{"compound": "orthorhombic MgO4SnZn", "space_group": "Imma, No. 74", "method": "HSE06 hybrid DFT", "mean atomic volume [Å3/atom]": 11}
{"compound": "orthorhombic ErNiSn4(151) slab", "space_group": "Cmmm, No. 65", "system": "ISPIN = 1", "method": "r2SCAN meta-GGA", "remark": "perhaps lowered by a distortion", "surface formation energy [J/m²]": 0.8}
{"compound": "trigonal CO2Ti6", "space_group": "P-31m, No. 162", "method": "anisotropic Eliashberg theory in r2SCAN", "anisotropic Eliashberg Tc (r2SCAN, with any spin-orbit correction) [K]": 15.1}
{"compound": "chalcopyrite BeSiAs2", "space_group": "I-42d", "method": "HSE06 hybrid DFT", "mean atomic volume [Å3/atom]": 19}
{"compound": "Sc2SbS", "space_group": "Pnma", "system": "(102) surface", "method": "r2SCAN meta-GGA", "work function Φ [eV]": 3.5}
{"compound": "tetragonal ordered BeTe0.5S0.5", "space_group": "I-42d, No. 122", "method": "HSE06 hybrid DFT", "theoretical smallest direct band-gap energy Eg,dir [eV]": 2.97, "theoretical fundamental gap including spin–orbit effects [eV]": 2.83, "ρ_calc [g cm⁻³]": 4.11, "formation energy ΔEcp relative to the most competing phases [meV per atom]": 70}
{"compound": "chalcopyrite CuInS2", "method": "r2SCAN+rVV10", "mean atomic volume [Å3/atom]": 21, "measured": "volume = 21.22 Å³/atom (diffraction)"}
{"compound": "tetragonal Ga2Mn5Si", "space_group": "I4/mmm, No. 139", "method": "r2SCAN+DMFT at 600 K with a fixed double counting, paramagnetic, with an assumed rate for phonons", "paramagnetic ρ_DMFT(600 K) [μΩ-cm]": 152, "Seebeck coefficient S of the paramagnetic phase at T = 600 K from DMFT [μV/K]": 1}
{"compound": "monoclinic CuNiO12V4", "space_group": "C2, No. 5", "method": "r2SCAN+U", "ρ_calc [g cm⁻³]": 3.65, "formation energy ΔEcp relative to the most competing phases [meV per atom]": 8}
{"compound": "RbNa2P", "space_group": "Pmmn", "method": "r2SCAN+rVV10", "theoretical band gap [eV]": 0.6}
{"compound": "Tc2Al", "space_group": "I4/mmm", "method": "DFT (PBEsol)", "ρ_calc [g cm⁻³]": 8.96, "formation energy ΔEcp relative to the most competing phases [meV per atom]": -99, "DOS at the Fermi level [per eV per atom]": 0.57, "measured": "density = 8.895 g/cm³ (X-ray)"}
{"compound": "delafossite CuScO2", "space_group": "R-3m", "method": "an optimally tuned hybrid (PBE-based, with a spin-orbit correction)", "offset of the lowest direct gap above the band gap, calculated with the optimally tuned hybrid [eV]": 0.05}